DFT results

With DFT (PBEsol), we obtain for TaNb2Cr2Mo [Cmmm] a lowest zone-centre optic mode frequency (negative when imaginary) of 68.54 1/cm.
Calculations on ScInAlN3 [P3m1] with LDA (VWN) (remark: doubtful) yield an orientationally averaged effective hole mass (harmonic average) of 0.703 m₀.
Calculations on CsVOBrCl3 [P1] with AM05 yield a calculated lowest direct band-gap energy E_dir of 0.900 eV.
With DFT-LDA, we obtain for Mg3HfZr5 [Cm] (remark: doubtful: it includes the strain energy of another functional's geometry) a formation energy from the elements of 0.05 eV atom⁻¹.
Calculations on ZrCu3 [P63/mmc] with PET-MAD-S 1.6 (machine-learned potential) yield a mean atomic volume of 14.4 Å3/atom.
Calculations on PoAl2S4 [I4/m] with optB88-vdW yield a mean atomic volume of 23.8 Å3/atom.
Calculations on Ge5SSe3Te [R3m] (+1% biaxial strain in the (0001) plane) with r2SCAN meta-GGA (remark: without LO-TO splitting) yield a top zone-centre optical mode of 247 1/cm.
Calculations on ZrTi3C4 [I4/mmm] with DFT-LDA yield a density of states N(E) averaged over approximately EF ± 0.2 eV of 0.153 states/eV per atom.
Calculations on TiFeIrIn [F-43m] with DFT (PBEsol) yield a density of states N(E) averaged over approximately EF ± 0.2 eV of 0.281 states/eV per atom, a mean Fermi velocity ⟨vF⟩ of 2.112 10⁵ m/s, a modulus of rigidity (Hill average) of 91.68 GPa, a polycrystalline Young's modulus (Hill) of 240.5 GPa, an elastic modulus C11 of 311.6 GPa and an elastic modulus C12 of 163.1 GPa.
Calculations on RbAcSe2 [P63/mmc] (lattice fixed to that of RbAcTe2) with HSE06 hybrid DFT yield a calculated bandgap of 2.97 eV.
With SevenNet-l3i5 (machine-learned potential), we obtain for HgBe3S3Te [R3m] (remark: without LO-TO splitting) a top zone-centre optical mode of 562 1/cm.
With PET-OMat-S (machine-learned potential), we obtain for Cd2Hg3S3Se2 [Imm2] (+1.2% biaxial strain in the (001) plane) a lowest zone-centre optic mode frequency (negative when imaginary) of 23.12 1/cm.
With DFT (PBEsol), we obtain for LiKAl2S4 [I-4] an elastic modulus C33 of 28.42 GPa, an elastic modulus C44 of 18.73 GPa, a Voigt-Reuss-Hill Poisson ratio ν_VRH of 0.306, a polycrystalline longitudinal sound velocity of 4.955 km/s, a transverse acoustic velocity vT in polycrystalline form of 2.619 km/s and a ΘD (elastic) of 310.4 K.
With r2SCAN-L, we obtain for AuAl [Pnma] a mean atomic volume of 17.5 Å3/atom.
Calculations on Sc2InAl2N5 [R-3m] with PET-OMAD-S (machine-learned potential) yield a lowest zone-centre optic mode frequency (negative when imaginary) of 100.9 1/cm, a κl,avg (300 K) of 10.21 W m-1 K-1, a lattice contribution to the thermal conductivity normal to the c axis at 300 K of 11.96 W m-1 K-1, a phonon thermal conductivity along the c-axis at 300 K of 6.735 W m-1 K-1 and an average κL at 300 K (isotopically pure) of 10.22 W m-1 K-1.
With r2SCAN meta-GGA, we obtain for D019 Fe3Ga [P63/mmc] (-0.8% strain applied along the [0001] axis) a density of states N(E) averaged over approximately EF ± 0.2 eV of 0.571 states/eV per atom, a spin polarisation in the vicinity of the Fermi level of -29.42 %, a highest spin moment of any atom of 2.620 μ_B, an E_strain of 0.681 meV per atom and a uniaxial stress (tension positive) of -2.252 GPa. Measurements on unstrained Fe3Ga (Fm-3m) find an ordered moment of 1.7 μB (for Fe).